Calculated properties

[HSE06] orthorhombic copper zinc silicon sulfide: volume per atom = 18 Å³ per atom; vs experiment: volume = 18.26 Å³/atom (296 K, diffraction)
[r2SCAN+D3(BJ)] LaY3TeSe3At4 (Cm): volume per atom = 37 Å³ per atom
[r²SCAN] antiperovskite Sc3AlC: volume per atom = 18 Å³ per atom
[PBEsol] RhPt (Pm-3m): volume per atom = 15 Å³ per atom
[HSE06] Cu2Al2Se3S (C2): volume per atom = 21 Å³ per atom
[MACE-MPA-0 (machine-learned potential)] MgHfZn (P4/nmm) (remark: doubtful: it relaxed to a cell whose proportions differ from the given one's by over 8%): volume per atom = 19 Å³ per atom
[HSEsol] WPt5 (P2/m): volume per atom = 15 Å³ per atom
[PET-OMat-S (machine-learned potential)] Sn2As2Te5 (Cm): volume per atom = 32 Å³ per atom
[LDA] MgTl2Se4 (P-42m): volume per atom = 27 Å³ per atom
[r2SCAN+D3(BJ)+SOC] Y3ZnCu2 (P4/mmm): volume per atom = 21 Å³ per atom
[r2SCAN+rVV10] ZnCu3O4 (Pmm2): volume per atom = 10 Å³ per atom
[MS-B86bl] Si4C3Ge (Pmm2): volume per atom = 12 Å³ per atom
[HSE06] Ba2Tl2O5 (Ima2): volume per atom = 18 Å³ per atom; vs experiment: Ba2Tl2O5 (Pnma): volume = 18.17 Å³/atom (diffraction)
[PET-OMAD-S (machine-learned potential)] TiW (I4/mmm): volume per atom = 16 Å³ per atom
[r2SCAN+SOC] W2SiC (Imm2): volume per atom = 13 Å³ per atom
[r²SCAN] AuGaSeS (C2): volume per atom = 25 Å³ per atom
[PBEsol] IrSiS (P21/c): volume per atom = 16 Å³ per atom
[CAM-B3LYP] wurtzite boron phosphide, -0.8% strain applied along the [11-20] axis: volume per atom = 12 Å³ per atom; vs experiment: unstrained BP (F-43m): volume = 11.77 Å³/atom (diffraction)
[r²SCAN] PVO4 (I41/amd): volume per atom = 10 Å³ per atom; vs experiment: PVO4 (Cmcm): volume = 10.65 Å³/atom (diffraction)
[PBEsol] RhIr2 (I4/mmm): volume per atom = 14 Å³ per atom
[MACE-MPA-0 (machine-learned potential)] MgY4Se7 (Cm): volume per atom = 25 Å³ per atom
[r2SCAN+D4] Ca2Mg3Zn (R-3m): volume per atom = 26 Å³ per atom
[PBE0] ZnCdHg2SeTe3 (Pmm2): volume per atom = 32 Å³ per atom
[r²SCAN] Ca2SnS3 (Immm): volume per atom = 24 Å³ per atom
[SG4] Al3NAs2 (P3m1): volume per atom = 18 Å³ per atom
[SevenNet-l3i5 (machine-learned potential)] Pt2Sn (I4/mmm): volume per atom = 20 Å³ per atom
[r²SCAN] V2Ni2PtPd (Pmm2), biaxial ε∥ = -1.5%, (100) plane: volume per atom = 13 Å³ per atom
[PBEsol] TiCuAl6 (Fm-3m): volume per atom = 15 Å³ per atom
[MACE-MPA-0 (machine-learned potential)] WCrN (P4/nmm): volume per atom = 11 Å³ per atom
[HSE06] Mn2P (I4/mcm): volume per atom = 10 Å³ per atom; vs experiment: Mn2P (P-62m): volume = 12.26 Å³/atom (diffraction)
[GFN1-xTB (tight binding)] wurtzite gallium phosphide (P63mc), biaxial ε∥ = +0.75%, (10-10) plane: volume per atom = 23 Å³ per atom; vs experiment: unstrained GaP (F-43m): volume = 20.24 Å³/atom (diffraction)
[r2SCAN+D3(BJ)-ATM+SOC] In3B2P2As3 (R3m): volume per atom = 21 Å³ per atom